{"compound": "gadolinium aluminate perovskite", "space_group": "Pnma, orthorhombic", "method": "r²SCAN", "volume [Å³ per atom]": 10, "experimental value": "volume = 10.38 Å³/atom (295 K, diffraction)"}
{"compound": "Mn2B5", "space_group": "C2/m", "method": "GGA-PBEsol", "formation energy [eV per atom]": -0.4}
{"compound": "CaIn2O6Ti", "space_group": "Pc, monoclinic", "method": "r²SCAN", "formation energy [eV per atom]": -2.6}
{"compound": "Co3AlO6", "space_group": "R3", "method": "r²SCAN", "density [g/cm³]": 5.87, "energy above competing phases [meV/atom]": 20, "cohesive energy [eV/atom]": 5.26}